Simulation summary

tetragonal Ta$_5$NbC$_4$ in P4/m / PBEsol (remark: without LO-TO splitting) / highest phonon wavenumber at q = 0 (without LO–TO splitting): 565 cm⁻¹
RbTaF6 in Fm-3m, +1% uniaxial strain along [001] / r2SCAN (remark: without LO-TO splitting) / highest phonon wavenumber at q = 0 (without LO–TO splitting): 691 cm⁻¹
tetragonal Ba$_2$Pd in I4/mmm, on the lattice of Sr2Pd / r2SCAN (remark: without LO-TO splitting) / highest phonon wavenumber at q = 0 (without LO–TO splitting): 117 cm⁻¹
L12 Ni$_3$Fe, +2.4% biaxial strain in the (001) plane / r2SCAN (remark: without LO-TO splitting) / highest phonon wavenumber at q = 0 (without LO–TO splitting): 287 cm⁻¹
ZrNbN2 in P4/mmm / optB88-vdW (remark: without LO-TO splitting) / highest phonon wavenumber at q = 0 (without LO–TO splitting): 489 cm⁻¹
SnO2 in C2/m / r2SCAN (remark: without LO-TO splitting) / highest phonon wavenumber at q = 0 (without LO–TO splitting): 762 cm⁻¹ [lab value: SnO2 (rutile, P42/mnm): highest zone-centre phonon 776 cm⁻¹ (B2g Raman)]
rhombohedral CoNi in R-3m / r2SCAN (remark: without LO-TO splitting) / highest phonon wavenumber at q = 0 (without LO–TO splitting): 291 cm⁻¹
CdZn5S4Te2 in Cm / r2SCAN (remark: without LO-TO splitting) / highest phonon wavenumber at q = 0 (without LO–TO splitting): 314 cm⁻¹
monoclinic Bi$_4$Se$_4$Br$_3$Cl in Cm / rVV10 (remark: without LO-TO splitting) / highest phonon wavenumber at q = 0 (without LO–TO splitting): 186 cm⁻¹
tetragonal LaAuSb$_2$ in P4/nmm / HSE06 (remark: without LO-TO splitting) / highest phonon wavenumber at q = 0 (without LO–TO splitting): 156 cm⁻¹
rhombohedral BaCa$_2$SeO$_6$ in R-3, -2% biaxial strain in the (0001) plane / PBEsol (remark: without LO-TO splitting) / highest phonon wavenumber at q = 0 (without LO–TO splitting): 700 cm⁻¹
monoclinic titanium(IV) oxide (TiO$_2$) in C2/m, on the lattice of ZrO2 / PBEsol (remark: without LO-TO splitting) / highest phonon wavenumber at q = 0 (without LO–TO splitting): 651 cm⁻¹ [lab value: unstrained TiO2 (P42/mnm): highest zone-centre phonon 828 cm⁻¹ (300 K, polarised Raman)]
cubic cadmium monoxide (CdO) in Fm-3m, -2.4% uniaxial strain along [001] / AM05 (remark: without LO-TO splitting) / highest phonon wavenumber at q = 0 (without LO–TO splitting): 319 cm⁻¹ [lab value: unstrained CdO (rocksalt, Fm-3m): highest zone-centre phonon 262 cm⁻¹ (infrared measurements)]
trigonal Sc$_2$AlF$_9$ in P-3m1, -1.6% biaxial strain in the (0001) plane / r²SCAN+D3(BJ)-ATM (remark: without LO-TO splitting) / highest phonon wavenumber at q = 0 (without LO–TO splitting): 720 cm⁻¹
hexagonal Rb$_2$NaP in P6$_3$/mmc, +1.5% biaxial strain in the (0001) plane, other dimensions held / PET-OMAD-S (machine-learned potential) (remark: without LO-TO splitting) / highest phonon wavenumber at q = 0 (without LO–TO splitting): 166 cm⁻¹
orthorhombic CsCoS$_2$ in Immm, -3.6% uniaxial strain along [001], other dimensions held / MACE-MPA-0 (machine-learned potential) (remark: doubtful: it relaxed to a cell whose proportions differ from the given one's by over 8%; without LO-TO splitting) / highest phonon wavenumber at q = 0 (without LO–TO splitting): 320 cm⁻¹